Simulation summary

Calculations on C14 ScFe2 (P63/mmc) with GGA-PBE yield a calculated energy gap of 0.00 eV.
With r²SCAN+rVV10, we obtain for C7H2NBr3 (P21/m) a magnitude of the lattice energy of 107.9 kJ/mol and a non-dispersion-corrected lattice energy of 43.6 kJ/mol.
With BEEF-vdW, we obtain for LaLuTe3 (Cmcm) a calculated minimum direct band gap of 0.69 eV.
With HSE, we obtain for Ca2AuO2Br (R-3m) a calculated minimum direct band gap of 4.07 eV, a volumetric mass density of 5.38 g/cm3 and an energy relative to competing phases of -17 meV per atom.
With r²SCAN, we obtain for Li4Zn2Fe3S7 (C2) a volume of 18.1 Å^3/atom.
Calculations on As4S7 (C2/m) with r²SCAN+D4 yield a formation energy per atom of -0.01 eV atom⁻¹.
Calculations on CuNb2S4 (Pnnm) with r²SCAN+rVV10 yield a volumetric mass density of 5.29 g/cm3, an energy relative to competing phases of 3 meV per atom, a cohesive energy (E_coh) of 5.39 eV atom⁻¹ and a D(E_F) of 0.45 per eV per atom.
With HSE, we obtain for rhombohedral Sb2Te3 (R-3m) a calculated energy gap of 0.58 eV. Measurements on it find a band gap of 0.2 eV (layered quintuple-layer structure, scanning tunneling spectroscopy).
Calculations on NaMnInS3 (Cmcm) with r²SCAN yield a net magnetization per magnetic atom after relaxation of the spin directions of 0.00 μB.
Calculations on Aurivillius-phase barium bismuth tantalate (I4/mmm) with r²SCAN yield a calculated energy gap of 2.62 eV.
Calculations on magnesium nitride chloride (P3m1) with r²SCAN yield a volumetric mass density of 2.75 g/cm3 and a cohesive energy (E_coh) of 3.75 eV atom⁻¹.
Calculations on WSi2N4 (P63/mmc) with GGA-PBE yield a volume of 11.5 Å^3/atom.
With r²SCAN+U, we obtain for Na2NiF6 (P321) a magnetic moment of 0.00 Bohr magnetons per atom.
With r²SCAN, we obtain for KBS3 (P21/c) a volumetric mass density of 2.15 g/cm3, an energy relative to competing phases of 12 meV per atom and a cohesive energy (E_coh) of 4.01 eV atom⁻¹.
With r²SCAN+rVV10, we obtain for aluminum oxide chloride (Pca21) a magnetic moment of 0.00 Bohr magnetons per atom.
With r²SCAN+U, we obtain for KLiWCl6 (Pmmm) a volumetric mass density of 2.92 g/cm3 and an energy relative to competing phases of 137 meV per atom.
With r²SCAN+rVV10, we obtain for Hg2GeSe4 (I-4) a formation energy per atom of -0.29 eV atom⁻¹.
Calculations on tetragonal barium dioxide (I4/mmm) with GGA-PBE yield a volume of 17.0 Å^3/atom. Experimentally, BaO2 (I4/mmm) has a volume of 16.33 Å³/atom (diffraction).
Calculations on RbScSe2 (R-3m) with GGA-PBE yield a volumetric mass density of 4.27 g/cm3, an energy relative to competing phases of -81 meV per atom and a cohesive energy (E_coh) of 4.13 eV atom⁻¹.
Calculations on AgSnF6 (P21/c) with r²SCAN yield a largest local moment of 0.44 μB, a μ_0M_s of 0.00 T and a FM stabilisation energy against the most favourable competing order of -74 meV per magnetic atom.
Calculations on AgBiP2S6 (P-31c) with r²SCAN+rVV10 yield a formation energy per atom of -0.35 eV atom⁻¹.
Calculations on PbMnO2 (Pnma) with r²SCAN+U yield a formation energy per atom of -1.55 eV atom⁻¹.
Calculations on rubidium tantalate (P4mm) with r²SCAN yield a volume of 16.2 Å^3/atom. In the lab, RbTaO3 (C2/m) shows a volume of 16.53 Å³/atom (diffraction).
Calculations on Ra2GdBiO6 (Fm-3m) (pH: 7) with a Pourbaix diagram (r²SCAN, with tabulated energies of ions and oxides) yield an aqueous decomposition free energy ΔG_pbx at 1.23 V and pH 7 of 0.29 eV atom⁻¹, a fraction of atoms, not counting oxygen and hydrogen, that pass into solution or the gas phase at pH 7 and a potential of 1.23 V of 75 % and a volume of oxygen-bearing solid decomposition products relative to the original volume at 1.23 V and pH 7 of 0.3.